Task: estimate the PET-OMat-S (machine-learned potential) result for Ta2MnRu3 [P4/mmm, No. 123] (remark: without LO-TO splitting).
Answer: highest-frequency Γ mode without LO–TO splitting 241 cm^-1

Q: What does DFT (PBEsol) give for Nb2Ti3V4 [P-3m1, No. 164] (remark: without LO-TO splitting)?
A: The highest-frequency Γ mode without LO–TO splitting is 266 cm^-1.

Task: estimate the DFT (r2SCAN) result for Au8Zn2Tl [C2/m, No. 12] (remark: without LO-TO splitting).
Answer: highest-frequency Γ mode without LO–TO splitting 199 cm^-1

Task: estimate the MACE-MPA-0 (machine-learned potential) result for Pt3Mg [I4/mmm] (remark: without LO-TO splitting).
Answer: highest-frequency Γ mode without LO–TO splitting 254 cm^-1

Task: estimate the PET-OMat-S (machine-learned potential) result for Ta4InC2As [P-6m2, No. 187] (remark: without LO-TO splitting).
Answer: highest-frequency Γ mode without LO–TO splitting 653 cm^-1

Q: What does MACE-MPA-0 (machine-learned potential) give for PtGeTe [Pca2_1, No. 29] (remark: without LO-TO splitting)?
A: The highest-frequency Γ mode without LO–TO splitting is 205 cm^-1.

Q: What does PET-OMAD-S (machine-learned potential) give for ordered InAs0.4Sb0.6 [Imm2, No. 44] (remark: without LO-TO splitting)?
A: The highest-frequency Γ mode without LO–TO splitting is 210 cm^-1.

Task: estimate the DFT (r2SCAN) result for Ba2UZnO6 [Fm-3m] (+3% biaxial strain in the (001) plane) (remark: without LO-TO splitting).
Answer: highest-frequency Γ mode without LO–TO splitting 735 cm^-1
Experiment gives unstrained Ba2UZnO6 (Fm-3m) a highest zone-centre phonon of 762 cm⁻¹ (powder, Raman).

Task: estimate the DFT (PBEsol) result for alpha-alane (aluminum trihydride) (at 5 gigapascals) (remark: without LO-TO splitting).
Answer: highest-frequency Γ mode without LO–TO splitting 1971 cm^-1

Q: What does DFT (PBEsol) give for Cs2KCoC6N6 [Fm-3m, No. 225] (remark: without LO-TO splitting)?
A: The highest-frequency Γ mode without LO–TO splitting is 2202 cm^-1.

Task: estimate the PET-MAD-S 1.6 (machine-learned potential) result for Zr2GeSb3 [P-4m2] (remark: without LO-TO splitting).
Answer: highest-frequency Γ mode without LO–TO splitting 195 cm^-1

Task: estimate the DFT (r2SCAN) result for Nb2TaMo [Fm-3m] (remark: without LO-TO splitting).
Answer: highest-frequency Γ mode without LO–TO splitting 228 cm^-1

Q: What does DFT (PBEsol) give for Ti2NiAl3 [R-3m, No. 166] (remark: without LO-TO splitting)?
A: The highest-frequency Γ mode without LO–TO splitting is 541 cm^-1.

Q: What does PET-OMat-S (machine-learned potential) give for Co4NiCu [P-6] (remark: without LO-TO splitting)?
A: The highest-frequency Γ mode without LO–TO splitting is 281 cm^-1.

Task: estimate the SevenNet-0 (machine-learned potential) result for CoRh4 [I4/m, No. 87] (remark: without LO-TO splitting).
Answer: highest-frequency Γ mode without LO–TO splitting 211 cm^-1

Task: estimate the HISS result for Zr2NbCo2 [Immm, No. 71] (remark: without LO-TO splitting).
Answer: highest-frequency Γ mode without LO–TO splitting 260 cm^-1

Task: estimate the SevenNet-0 (machine-learned potential) result for Mg3VCo4 [R-3m, No. 166] (remark: without LO-TO splitting).
Answer: highest-frequency Γ mode without LO–TO splitting 350 cm^-1

Q: What does MACE-MPA-0 (machine-learned potential) give for BiIrF6 [R-3, No. 148] (remark: without LO-TO splitting)?
A: The highest-frequency Γ mode without LO–TO splitting is 544 cm^-1.

Q: What does r²SCAN+D3(BJ) give for C3H5NTe2 [P-1] (remark: without LO-TO splitting)?
A: The highest-frequency Γ mode without LO–TO splitting is 3213 cm^-1.

Q: What does DFT (PBEsol) give for NaGaBi [C2/m] (remark: without LO-TO splitting)?
A: The highest-frequency Γ mode without LO–TO splitting is 196 cm^-1.

Task: estimate the MACE-MPA-0 (machine-learned potential) result for FeGa4Al [I4/mcm, No. 140] (remark: without LO-TO splitting).
Answer: highest-frequency Γ mode without LO–TO splitting 328 cm^-1

Q: What does SevenNet-0 (machine-learned potential) give for MgTlO6Cl [P312, No. 149] (remark: without LO-TO splitting)?
A: The highest-frequency Γ mode without LO–TO splitting is 600 cm^-1.

Task: estimate the PET-OMat-S (machine-learned potential) result for rock-salt hafnium(III) nitride (remark: without LO-TO splitting).
Answer: highest-frequency Γ mode without LO–TO splitting 475 cm^-1

Q: What does PET-OMat-S (machine-learned potential) give for Ir3Ni [P4/mmm] (remark: without LO-TO splitting)?
A: The highest-frequency Γ mode without LO–TO splitting is 243 cm^-1.